Compound	Space group	System	Functional	Result	experiment
AuK₂P	Cmcm, #63	-	DFT-r2SCAN	formation energy -0.60 eV per atom	-
Ti3O5	C2/m	-	r2SCAN+U	volume 11.2 Å³ per atom	volume = 10.93 Å³/atom (diffraction)
PtCu6	R-3m	(11-20) surface	DFT-r2SCAN	surface energy 1.61 J/m²	-
B₄O₅N₃H₇	P2₁, #4	-	a fit to the RPA's screening (on r2SCAN's bands)	inverse range of the screening 1.36 Å⁻¹	-